First-principles data

Task: estimate the r²SCAN result for SnAu in P6/mmm.
Answer: mean atomic volume 24.3 A^3/atom
In experiments on SnAu (P63/mmc), the volume is 22.35 Å³/atom (diffraction).

Task: estimate the r²SCAN result for TaRh2Al in P4/mmm.
Answer: mean atomic volume 14.4 A^3/atom

Task: estimate the PET-MAD-S 1.6 (machine-learned potential) result for Ga3Mg5Sr2 in Amm2.
Answer: B_0 36 GPa

Q: What does r²SCAN give for GaY2Lu3N6 in P-6m2?
A: The calculated E_g (direct) is 1.447 eV.

Q: What does PET-MAD-S 1.6 (machine-learned potential) give for BiInTe2 in R3m?
A: The frequency of the lowest Γ-point optical mode (negative values denote imaginary frequencies) is 36.38 cm⁻¹, the mean κ_lat (T = 300 K) is 0.662 W/m-K, the 300 K lattice thermal conductivity (LTC) transverse to the c axis is 0.694 W/m-K, the c-axis κ_lat at 300 K is 0.600 W/m-K and the Tr(κ_L)/3 at 300 K with zero isotopic mass variance is 0.663 W/m-K.

Task: estimate the PBEsol+DMFT result for GaNi2Ti3 in P4/mmm.
Answer: maximum dynamically screened moment of a d shell in the paramagnetic state 0.316 μ_B, largest equal-time local magnetic moment of any d shell 1.663 μ_B and quasiparticle mass renormalization 1.344

Task: estimate the r²SCAN result for Tl2MgCaBr5Cl in P1.
Answer: calculated energy band gap 4.05 eV

Q: What does HSE06 give for quartz-type germanium dioxide?
A: The calculated E_g (direct) is 5.522 eV.
Experiment gives it a band gap of 6.6 eV (hexagonal, quartz type).

Task: estimate the vdW-DF3-opt1 result for KHI2 in I4/mcm.
Answer: mean atomic volume 32.3 A^3/atom

Task: estimate the WC result for RbKCdTe2 in I-4m2.
Answer: conduction-band effective mass 0.11 m0

Q: What does PBEsol give for Na3TeF in Pm-3m?
A: The frequency of the lowest Γ-point optical mode (negative values denote imaginary frequencies) is 108.6 cm⁻¹, the mean κ_lat (T = 300 K) is 1.560 W/m-K and the Tr(κ_L)/3 at 300 K with zero isotopic mass variance is 1.565 W/m-K.

Q: What does PET-OMAD-S (machine-learned potential) give for Ga2AsP in Cm?
A: The B_0 is 70 GPa.

Q: What does MACE-MPA-0 (machine-learned potential) give for Co4RhZr in F-43m (remark: without LO-TO splitting)?
A: The ω_max(Γ) is 252 cm⁻¹.

Task: estimate the r²SCAN result for Rh2TiHf3 in P4mm ((001)-plane biaxial strain: -1.5%).
Answer: mean atomic volume 17.6 A^3/atom

Q: What does LDA give for InZr4 in I4/m?
A: The mean atomic volume is 21.3 A^3/atom.

Task: estimate the SevenNet-0 (machine-learned potential) result for Al3Ga2P4As in Imm2.
Answer: formation energy per atom -0.53 eV/atom

Task: estimate the GW (G0W0@r²SCAN) result for Cd7MgTe8 in P3m1.
Answer: calculated E_g (direct) 1.944 eV

Task: estimate the PBEsol result for Na4Se3S in P3m1.
Answer: B_0 25 GPa

Q: What does HSE06 give for SrSeO4 in I41/a (-0.75% biaxial strain in the (001) plane)?
A: The calculated E_g (direct) is 5.975 eV.

Q: What does HSE06 give for CuCo5 in P-62m?
A: The D(E) averaged from about 0.2 eV below to about 0.2 eV above E_F is 0.320 states/eV per atom, the spin polarization around the Fermi energy is -27.03 % and the max. atomic spin moment m_s is 2.110 μ_B.

Task: estimate the r²SCAN result for Pt3Rh6Mo2Cr in C2/m.
Answer: mass density 13.99 g cm⁻³, average distance from each atom to its closest neighbor 2.689 angstrom, lattice parameter a 9.390 angstrom, lattice constant b 5.483 angstrom, unit-cell parameter c 6.671 angstrom and lattice parameter β (conventional cell) 90.85 °

Q: What does LDA give for SnY2CaO in P4/mmm?
A: The D(E) averaged from about 0.2 eV below to about 0.2 eV above E_F is 0.670 states/eV per atom.

Task: estimate the PET-OMat-S (machine-learned potential) result for GaIn2PSb2 in P-4m2.
Answer: C44 31.78 GPa, Poisson's ratio (Hill) 0.269, calculated Vickers hardness (empirical relation) 3.740 GPa, aggregate compressional wave velocity V_P 3.901 km/s, speed of sound (shear waves, polycrystal) 2.193 km/s and Debye temperature from elastic constants 231.7 K

Q: What does r²SCAN give for Zn3CdO4 in R3m (at 3 GPa)?
A: The frequency of the lowest Γ-point optical mode (negative values denote imaginary frequencies) is 36.21 cm⁻¹.

Q: What does LDA (VWN) give for TiScN in P-6m2 (remark: doubtful: the average over energy may be far from the value at the Fermi level itself, and can even change the other way)?
A: The D(E) averaged from about 0.2 eV below to about 0.2 eV above E_F is 0.521 states/eV per atom.

Task: estimate the LDA+SOC result for Ta5Pd in Cmmm.
Answer: calculated energy band gap 0.00 eV

Q: What does WC give for Cd2Rb2F4BrCl in I4mm (at 2 GPa)?
A: The calculated energy band gap is 2.74 eV.

Task: estimate the HSE06 result for Mg6Al2N in Fm-3m (on the lattice of Mg6In2N).
Answer: frequency of the lowest Γ-point optical mode (negative values denote imaginary frequencies) 100.4 cm⁻¹

Q: What does PET-MAD-S 1.6 (machine-learned potential) give for Al2ZnSc3 in P4/mmm?
A: The B_0 is 73 GPa.

Task: estimate the MACE-MPA-0 (machine-learned potential) result for CoHf2 in I4/mcm.
Answer: mean atomic volume 17.8 A^3/atom

Q: What does r²SCAN give for wurtzite-stannite Cu2CdSiS4?
A: The frequency of the lowest Γ-point optical mode (negative values denote imaginary frequencies) is 51.53 cm⁻¹.

Q: What does HSE06 give for Na2KAs in Pmmn?
A: The mass density is 2.216 g cm⁻³, the average distance from each atom to its closest neighbor is 3.134 angstrom, the lattice parameter a is 5.055 angstrom, the lattice constant b is 6.580 angstrom, the unit-cell parameter c is 7.210 angstrom and the average nearest-neighbor distance around As (CN = 6) is 3.021 angstrom.